Simulation summary

- K2PdH6 (space group Fm-3m, no. 225): PBEsol ΔH_f -0.29 eV/atom
- TaNb5 (space group C2/m, no. 12): r2SCAN lowest optical-branch frequency at the BZ center (negative for an imaginary mode) 98.58 cm^-1
- Sc5AlN6 (space group P-3m1, no. 164): PET-OMAD-S (machine-learned potential) ΔH_f -1.95 eV/atom
- AgCuCdSiSe4 (space group I-4, no. 82), +3.6% [110] uniaxial strain: r2SCAN (remark: without LO-TO splitting) ω_max(Γ) 390 cm^-1
- ordered Sc2In0.5Al0.5 (space group P-6m2, no. 187): HSE12 volume per atom 22.2 Å³/atom
- Pt2Au3 (space group R-3m, no. 166), +2% biaxial strain parallel to (0001): r2SCAN+rVV10 near-Fermi-level density of states (DOS, window half-width ≈ 0.2 eV) 0.460 states/eV per atom
- CaFeOS (space group P21), -2.4% biaxial strain in the (100) plane: HSE06 longest Ca–X distance (X = first-shell neighbor) 2.303 Å
- ordered Zn0.75Cd0.25S0.5Se0.5 (space group Cm, no. 8): HSE06 calculated band gap 2.41 eV
- Nb3Mo2WB6 (space group C2, no. 5): PBEsol ΔH_f -0.70 eV/atom
- ordered Cu2ZrSe1.5S1.5 (space group Cm, no. 8), -3% biaxial strain parallel to (001): r2SCAN volume per atom 19.5 Å³/atom
- Nb10MnRe (space group I4/mmm, no. 139): r2SCAN lowest optical-branch frequency at the BZ center (negative for an imaginary mode) 75.27 cm^-1
- MnAg2SnTe4 (space group I-42m, no. 121): r2SCAN ΔH_f -0.27 eV/atom
- CrSeTe (space group P3m1): rVV10+SOC net spin moment 0.80 μB per atom
- RbYS2 (space group P6_3/mmc, no. 194): PBEsol (remark: without LO-TO splitting) ω_max(Γ) 307 cm^-1
- Sr2AgAs (space group R-3m, no. 166): WC calculated E_g^dir 0.514 eV
- HgInPS (space group R3m): PBEsol volume per atom 25.3 Å³/atom
- beryllium telluride (BeTe) (space group F-43m, no. 216), -0.75% [110] uniaxial strain: PBEsol elastic strain energy 0.482 meV atom⁻¹, uniaxial tensile stress (negative in compression) -0.796 GPa
- Ti4C3 (space group I4/mmm): MS1 calculated band gap 0.00 eV
- Mn3RhAs (space group P-4m2, no. 115): PBEsol+DMFT maximum long-time d-shell magnetic moment in the paramagnetic phase 3.267 Bohr magnetons, maximum instantaneous local moment of a d shell 3.511 Bohr magnetons
- Bi4SeTe5 (space group C2/m): r2SCAN a 19.50 Å, unit cell dimension b 4.391 Å, unit-cell parameter c 8.677 Å, ρ 7.124 g cm⁻³, average distance from each atom to its closest neighbor 2.954 Å, interaxial angle β in the conventional cell 103.0 deg
- Tl3BO3 (space group P63/m): PBEsol volume per atom 19.5 Å³/atom [observed: volume 20.09 Å³/atom (diffraction)]
- Cu3Pt (space group R-3m, no. 166): HSE12s near-Fermi-level density of states (DOS, window half-width ≈ 0.2 eV) 0.297 states/eV per atom, Fermi velocity averaged over the Fermi surface 9.293 10⁵ m/s
- lanthanum trialuminide (LaAl3) (space group Pmmn, no. 59): LDA near-Fermi-level density of states (DOS, window half-width ≈ 0.2 eV) 0.359 states/eV per atom
- AuInGe (space group F-43m): optB88-vdW lowest optical-branch frequency at the BZ center (negative for an imaginary mode) 37.33 cm^-1